Computed values

At the PET-OMat-S (machine-learned potential) level, TiNiGeSi [Pm] shows a mean atomic volume of 14.4 Å³ per atom.
According to PBEsol, ordered Sn0.5Si0.5O2 [P2_1/c] has a mean atomic volume of 9.8 Å³ per atom.
At the EAM (force field) level, L12 TaCo3 [Pm-3m] shows a mean atomic volume of 12.3 Å³ per atom. When it is measured, the volume is 12.36 Å³/atom (diffraction).
According to PBE+D3(BJ), AlTaCl8 [P2] has a mean atomic volume of 27.6 Å³ per atom.
According to PBEsol, Sc3InGa2N6 [Cm] ((001) in-plane biaxial strain of +1.5%) has a mean atomic volume of 11.0 Å³ per atom.
At the PBE level, Na2MgCd [P63/mmc] (+1.5% uniaxial strain along [1-100]) shows a mean atomic volume of 28.5 Å³ per atom.
According to PET-OMat-S (machine-learned potential), Au2CuIn3Sn6 [P3m1] (+1.6% biaxial strain in the (0001) plane) has a mean atomic volume of 26.3 Å³ per atom.
At the PBEsol level, ordered GaSb0.25As0.75 [P-43m] shows a mean atomic volume of 24.8 Å³ per atom.
At the Stillinger-Weber (force field) level, Zn4Te2SSe [C2] (Amm2 order) shows a mean atomic volume of 24.9 Å³ per atom.
According to PBE, Er3Co11B4 [P6/mmm] has a mean atomic volume of 11.7 Å³ per atom.
According to PBEsol, Sc6CdB2Sb [P4/mmm] (+1.2% uniaxial strain along [001]) has a mean atomic volume of 19.8 Å³ per atom.
According to PBE, B1 ZrC has a mean atomic volume of 13.1 Å³ per atom. When ZrC (Fm-3m) is measured, the volume is 12.98 Å³/atom (298 K, diffraction).
According to PBE, ordered CoGe0.25Si0.75 [R3] (ε_[1-100] = -2%, uniaxial) has a mean atomic volume of 11.2 Å³ per atom.
According to SevenNet-0 (machine-learned potential), BaAu2PAs [I4mm] has a mean atomic volume of 23.3 Å³ per atom.
At the r2SCAN+rVV10 level, 1T-TaSe2 ((0001) in-plane biaxial strain of -3%) shows a mean atomic volume of 21.3 Å³ per atom. When unstrained TaSe2 (P63/mmc) is measured, the volume is 21.75 Å³/atom (diffraction).
According to BLYP, ordered Ga0.6Al0.4Sb [R3m] has a mean atomic volume of 32.3 Å³ per atom.